First-principles data

[r2SCAN meta-GGA] MgHf3N4 (space group Pm-3m): Poisson's ratio (Hill average) = 0.208, longitudinal speed of sound in a polycrystal = 6.709 km/s, transverse speed of sound in a polycrystal = 4.072 km/s, elastic Debye temperature = 597.2 K
[r2SCAN meta-GGA] BaPbTi₂O₆ (space group Pmm2, orthorhombic): computed smallest direct gap = 2.569 eV
[GGA-PBEsol] NiCo₂TiO₆ (space group R3, rhombohedral): elastic constant C44 = 111.5 GPa, Poisson's ratio (Hill average) = 0.332, longitudinal speed of sound in a polycrystal = 7.917 km/s, transverse speed of sound in a polycrystal = 3.971 km/s, elastic Debye temperature = 637.5 K
[PET-MAD-S 1.6 (machine-learned potential)] BaAlInPo4 (space group P4222): transverse speed of sound in a polycrystal = 1.341 km/s, elastic Debye temperature = 130.3 K
[GFN1-xTB (tight binding)] In₂AsAl₂P₅ (space group I4̄m2, tetragonal): volume = 22.8 Å³ per atom
[TPSS] Cu₂HgPbS₃Se (space group Cm, monoclinic) (remark: doubtful: it includes the strain energy of another functional's geometry): formation energy = -0.13 eV per atom
[N12] Fe2PdNi5 (space group Pbam), +1% biaxial strain in the (001) plane, other dimensions held: density of states within about 0.4 eV of the Fermi level = 0.996 states/eV per atom, spin polarisation near the Fermi level = -68.12 %, largest spin moment on one atom = 2.837 μB
[HSE06 hybrid DFT] InAl₄PSb₄ (space group I4̄, tetragonal), under an applied pressure of 1 GPa: elastic constant C33 = 94.89 GPa, elastic constant C44 = 42.91 GPa, Poisson's ratio (Hill average) = 0.276, longitudinal speed of sound in a polycrystal = 4.946 km/s, transverse speed of sound in a polycrystal = 2.752 km/s, elastic Debye temperature = 301.5 K
[LAK] PdIn (space group Pm-3m), -1.5% biaxial strain in the (111) plane: density of states within about 0.2 eV of the Fermi level = 0.319 states/eV per atom, mean Fermi velocity = 11.09 10⁵ m/s, energy relative to the unstrained cell = 4.813 meV/atom, mean in-plane stress, positive in tension = -2.806 GPa
[HSE12] Co₂Pt₄AuCu (space group P4mm, tetragonal): computed band gap = 0.00 eV
[DFT-LDA] ZrMoWO₈ (space group Cm, monoclinic), under an applied pressure of 6 GPa: volume = 12.1 Å³ per atom
[r2SCAN+SOC] TaMnPd₆ (space group P4/mmm, tetragonal), under an applied pressure of 10 GPa: density of states within about 0.2 eV of the Fermi level = 0.292 states/eV per atom, largest spin moment on one atom = 4.144 μB, largest orbital moment on one atom, in size = 0.011 μB
[GGA-PBEsol] ScInO₃ (space group Pmn2₁, orthorhombic), at the lattice parameters of YScO₃: electron effective mass = 0.31 electron masses
[rSCAN] NaCl-type indium(II) telluride: density of states within about 0.2 eV of the Fermi level = 0.478 states/eV per atom, mean Fermi velocity = 9.539 10⁵ m/s
[r2SCAN meta-GGA] CaAuAs (space group P6̄m2, hexagonal): volume = 22.8 Å³ per atom
[DFT-LDA] InBN2 (space group P-3m1): computed band gap = 0.00 eV
[GGA-PBEsol] Ta2Re2STe7 (space group P3m1) (remark: doubtful: it includes the strain energy of another functional's geometry): formation energy = -0.08 eV per atom
[rev-vdW-DF2] orpiment (diarsenic trisulfide), uniaxial strain ε = -1.2% along [001]: computed smallest direct gap = 1.784 eV; vs experimental value: unstrained As2S3 (phase not stated): smallest direct gap = 2.9 eV (single crystal, 10 K, strong direct-transition edge, optical absorption)
[SevenNet-l3i5 (machine-learned potential)] InGaNSb (space group P3m1, trigonal): formation energy = 0.12 eV per atom
[MS-B86bl] ZrVS₃Se (space group Pm, monoclinic), uniaxial ε_[010] = +1.5%, ε⊥ = 0: magnetic moment = 0.17 μB per atom
[HSE06+D3] C₅FeO₅ (space group C2/c, monoclinic), under an applied pressure of 0.5 GPa: volume = 15.1 Å³ per atom; vs experimental value: C5FeO5 (C2/c) at ambient pressure: volume = 16.01 Å³/atom (diffraction)
[PET-MAD-S 1.6 (machine-learned potential)] AsSeF (space group P6₃mc, hexagonal): volume = 20.0 Å³ per atom
[GGA-PBEsol] CoCuO₄ (space group I4₁md, tetragonal): density of states within about 0.4 eV of the Fermi level = 0.688 states/eV per atom, spin polarisation near the Fermi level = -22.35 %, largest spin moment on one atom = 0.914 μB
[r2SCAN meta-GGA] Co₄Ga (space group I4/m, tetragonal), (001) in-plane biaxial strain of -2.4%: magnetic moment = 1.33 μB per atom